| formula | space group | system | functional | remark | result | experimental value |
|---|---|---|---|---|---|---|
| In₂SeS | R3m, No. 160 | - | rev-vdW-DF2 | - | formation energy from the elements -0.5 eV atom⁻¹ | - |
| FeNi₆Ge | P4/mmm, No. 123 | -0.8% uniaxial strain along [001] | DFT-PBEsol | - | E(ε) − E(0) 0.393 meV atom⁻¹; uniaxial stress (+ tensile, − compressive) -1.292 GPa | - |
| KNa₂YCl₆ | R3, No. 146 | -3% biaxial strain in the (0001) plane | MACE-MPA-0 (machine-learned potential) | - | atomic volume 29 A^3/atom | - |
| Nb₃Mn₅Co₃Ga | P3m1, No. 156 | - | DFT-r2SCAN | - | density 8.922 g/cc; mean distance to the closest neighbouring atom 2.449 Å; cell parameter a 4.719 Å; c 7.718 Å; average of the 16 shortest interatomic distances from the Ga site 2.786 Å | - |
| Pb₅Sn₂Se₂Te₅ | R3m, No. 160 | - | DFT-r2SCAN | - | computed electronic band gap 0.6 eV | - |
| RuCo₄Al₅ | P4/mmm, No. 123 | - | PET-OMat-S (machine-learned potential) | - | formation energy from the elements -0.6 eV atom⁻¹ | - |
| TiNi3Ge2 | P63/mmc | - | SevenNet-0 (machine-learned potential) | - | shear modulus (VRH average) 25.59 GPa; E_Hill 72.95 GPa; elastic stiffness constant C11 217.0 GPa; elastic stiffness constant C12 167.1 GPa; elastic stiffness constant C13 128.0 GPa; elastic stiffness constant C33 200.7 GPa | - |
| Ru₃CoAgAl₄ | Fmm2, No. 42 | - | PBEsol+DMFT | - | largest long-lived d-shell local moment in the paramagnetic state 1.472 μB; maximum equal-time d-shell moment 1.817 μB; quasiparticle mass enhancement 1/Z 2.520 | - |
| Ta₃Pb | I-42m, No. 121 | - | DFT-HSE06 | - | atomic volume 20 A^3/atom | - |
| Pd2PTe3 | P-3m1 | - | DFT-PBEsol | - | computed electronic band gap 0.0 eV | - |
| Lu₂AlNbO₇ | Cm, No. 8 | - | HSE06@PBE | - | computed electronic band gap 6.2 eV | - |
| PbH₃Br | Cmc2₁, No. 36 | at 5 GPa | r2SCAN+D3(BJ) | - | atomic volume 15 A^3/atom | - |
| SnF₄ | C2/c, No. 15 | - | r2SCANh | - | computed electronic band gap 5.2 eV | - |
| B₈P₆SbAs | Amm2, No. 38 | -3.6% uniaxial strain along [001] | GFN1-xTB (tight binding) | - | harmonic mean of the directional hole effective masses 0.221 m0; E(ε) − E(0) 12.26 meV atom⁻¹; uniaxial stress (+ tensile, − compressive) -8.484 GPa | - |
| TaMoS2Se2 | - | sheet, +2% uniaxial strain along a shortest lattice vector | WC | - | electronic DOS in a window of about ±0.2 eV centered on the Fermi energy 0.510 states/eV per atom | - |
| MgAu₅Sn | P4/mmm, No. 123 | - | DFT-PBEsol | - | incompressibility 113 GPa | - |
| AgNbWO6 | P-421m | - | GW (G0W0@r2SCAN) | - | strong-absorption onset (α = 10 μm⁻¹) 4.454 eV; reflectance (589 nm) 15.61 %; index of refraction at 589 nm 2.306; imaginary refractive index (589 nm) 0.000; index of refraction at 193 nm 2.240; imaginary refractive index (193 nm) 1.241 | - |
| HfNi₄Zn₂Ge | P4/mmm, No. 123 | - | DFT-PBEsol | - | electronic DOS in a window of about ±0.2 eV centered on the Fermi energy 0.560 states/eV per atom; shear modulus (VRH average) 52.54 GPa; E_Hill 143.1 GPa; elastic stiffness constant C11 275.7 GPa; elastic stiffness constant C12 82.27 GPa; elastic stiffness constant C13 159.5 GPa | - |
| SrSnS₃ | Pm-3m, No. 221 | at 12 GPa | vdW-DF-cx | - | electronic DOS in a window of about ±0.2 eV centered on the Fermi energy 0.363 states/eV per atom; shear modulus (VRH average) 41.87 GPa; E_Hill 111.4 GPa; elastic stiffness constant C11 222.6 GPa; elastic stiffness constant C12 52.18 GPa; elastic stiffness constant C44 24.90 GPa | - |
| Hf₂Co₂Zn | Immm, No. 71 | - | PBEsol+DMFT | - | computed electronic band gap 0.0 eV | - |
| AgAlTiS₄ | C2, No. 5 | - | PET-OMAD-S (machine-learned potential) | without LO-TO splitting | maximum zone-center phonon frequency (no LO-TO splitting) 483 cm^-1 | - |
| Be₈HfTi₃ | Fmmm, No. 69 | on the lattice of Be8HfZr3 | r2SCAN-L | - | electronic DOS in a window of about ±0.4 eV centered on the Fermi energy 0.706 states/eV per atom | - |
| Si3C2Ge | C222 | - | DFT-PBEsol | - | electronic DOS in a window of about ±0.4 eV centered on the Fermi energy 0.126 states/eV per atom | - |
| NaInHfF6 | P312 | - | DFT-PBEsol | - | shear modulus (VRH average) 7.63 GPa; E_Hill 20.61 GPa; elastic stiffness constant C11 42.94 GPa; elastic stiffness constant C12 27.26 GPa; elastic stiffness constant C13 16.55 GPa | - |
| Pb₃SnSe₃Te | Amm2, No. 38 | -1% biaxial strain in the (001) plane | DFT-PBEsol | - | reflectance (589 nm) 64.76 %; index of refraction at 589 nm 5.545; imaginary refractive index (589 nm) 4.483; index of refraction at 193 nm 1.319; imaginary refractive index (193 nm) 1.415 | - |
| Hg₃PbTe₄ | P-43m, No. 215 | - | MN12-SX | - | computed electronic band gap 0.4 eV | - |
| W₂MoSiC₄ | P3m1, No. 156 | P3m1 order with 40% unlike pairs | PET-MAD-S 1.6 (machine-learned potential) | - | energy difference ΔE with respect to the P3m1 arrangement having 20% dissimilar-atom pairs -1.775 meV atom⁻¹ | - |
| LaYNi₄Ga₂ | P-6m2, No. 187 | +2.4% biaxial strain in the (0001) plane | DFT-PBEsol | - | computed electronic band gap 0.0 eV | - |
| HfNbO4 | C2/m | - | DFT-PBEsol | - | formation energy from the elements -3.1 eV atom⁻¹ | - |
| gamma-GaSe | R3m | at 4.5 GPa | LDA (VWN) | - | computed electronic band gap 0.6 eV | GaSe (R3m) at ambient pressure: band gap = 2.1 eV (Photoluminescence) |
| KMnVF₆ | P312, No. 149 | - | CHGNet 0.3.0 (machine-learned potential) | - | lowest zone-centre optic mode frequency (negative when imaginary) 78.64 cm^-1 | - |
| Sn₃S | Pmm2, No. 25 | +3% biaxial strain in the (001) plane | MVS | doubtful: the k-mesh, or the interpolation on it, may be too coarse | electronic DOS in a window of about ±0.2 eV centered on the Fermi energy 0.335 states/eV per atom; average band velocity magnitude at EF 8.136 10⁵ m/s | - |